At the PET-OMAD-S (machine-learned potential) level, lanthanum monoxide (Fm3̄m, cubic) shows a Poisson's ratio (Hill average) of 0.257, a longitudinal speed of sound in a polycrystal of 5.594 km/s, a transverse speed of sound in a polycrystal of 3.201 km/s and an elastic Debye temperature of 413.0 K. As measured, it has a Debye temperature of 305 K (polycrystal, calorimetric, normal-state heat capacity).

According to DFT-r2SCAN, La₂CoSn intermetallic (R3m, rhombohedral) has a density of states within about 0.2 eV of the Fermi level of 0.899 states/eV per atom and a mean Fermi velocity of 2.343 10⁵ m/s.

At the DFT-r2SCAN level, Mg₃CdO₂S₂ (C2, monoclinic) shows a mean distance from the Cd site to its 2 nearest neighbours of 2.257 Å.

At the optB88-vdW level, the lithium nickel phosphide LiNi₂P₂ (I4/mmm, tetragonal) shows a theoretical band gap of 0.00 eV.

At the vdW-DF level, inverse Heusler Fe₂NiSi shows a magnetic moment of 1.26 μB per atom. As measured, it has a saturation moment per atom of 1.025 μB (inverse Heusler, Hg2CuTi type, SQUID magnetometry).

According to r2SCAN+SOC, CaFe₂Al₃ intermetallic (P4/mmm, tetragonal) has a density of states within about 0.2 eV of the Fermi level of 0.519 states/eV per atom, a largest spin moment on one atom of 2.374 μB and a largest orbital moment on one atom, in size of 0.039 μB.

At the DFT-PBEsol level, the hafnium aluminum carbide HfAlC₂ (P4/mmm, tetragonal) shows a density of states within about 0.2 eV of the Fermi level of 0.591 states/eV per atom, a mean Fermi velocity of 4.445 10⁵ m/s, a shear modulus (Hill average) of 113.9 GPa, a Young's modulus (Hill average) of 289.0 GPa, an elastic constant C11 of 386.5 GPa and an elastic constant C12 of 145.4 GPa.

At the DFT-PBEsol level, rhombohedral elemental antimony shows a lattice constant a of 4.319 Å, a lattice constant c of 11.14 Å, a density of 6.740 g/cm³, a mean distance to the nearest neighbour of 2.921 Å and a mean distance from Sb to its 6 nearest neighbours of 3.121 Å. In experiments on it, a = 4.308 Å (grey, rhombohedral) and the density is 6.62 g/cm³ (A7).

At the LDA (VWN) level, DySc₄ intermetallic (I4/mmm, tetragonal) shows a magnetic moment of 0.93 μB per atom.

At the DFT-r2SCAN level, GaGeO₃ (P3̄1m, trigonal) shows a density of 5.018 g/cm³, a mean distance to the nearest neighbour of 1.893 Å, a lattice constant a of 4.882 Å, a lattice constant c of 6.103 Å and a mean distance from the Ge site to its 6 nearest neighbours of 1.886 Å.

According to WC, gold (under uniaxial strain of +0.75% in the [111] direction) has a resistivity times mean free path, ρλ (in the basal plane) of 8.429 10⁻¹⁶ Ω m² and a resistivity times mean free path, ρλ (along c) of 8.533 10⁻¹⁶ Ω m².

According to vdW-DF-cx, As4Se3 (R-3m) has a formation energy of -0.10 eV per atom.